{"formula": "Mn₆Te₅S", "sg": "R3", "case": "+0.8% uniaxial strain along [11-20]", "xc": "HISS", "calculated lowest direct band-gap energy E_dir [eV]": 2.025, "max. atomic spin moment ms [Bohr magnetons]": 4.625}
{"formula": "Ag₃SnF₇", "sg": "R3m", "xc": "r2SCANh", "calculated lowest direct band-gap energy E_dir [eV]": 2.184, "median photon energy of the optical transitions [eV]": 10.92}
{"formula": "HfZrSnS₆", "sg": "R3̄", "xc": "PBE0", "calculated lowest direct band-gap energy E_dir [eV]": 2.577}
{"formula": "C₆H₁₅N₃O₇", "sg": "P2₁", "case": "at 3 GPa", "xc": "HSE06+D3(BJ)", "calculated lowest direct band-gap energy E_dir [eV]": 5.795}
{"formula": "theta-Al₂O₃", "sg": "C2/m", "case": "+3.38% shear strain between [100] and [010]", "lab value": "unstrained Al2O3 (R-3c): band gap = 8.8 eV", "xc": "mBJ", "calculated lowest direct band-gap energy E_dir [eV]": 6.878}
{"formula": "Ca₄SbAsBr₂", "sg": "I4̄m2", "xc": "r2SCAN0", "calculated lowest direct band-gap energy E_dir [eV]": 3.047}
{"formula": "C₁₄H₁₄N₄O₆", "sg": "P1̄", "case": "+3% uniaxial strain along [100]", "xc": "HLE16", "calculated lowest direct band-gap energy E_dir [eV]": 2.158}
{"formula": "Heusler VFe₂Al", "case": "+1% biaxial strain in the (001) plane", "xc": "SCAN", "calculated lowest direct band-gap energy E_dir [eV]": 0.605}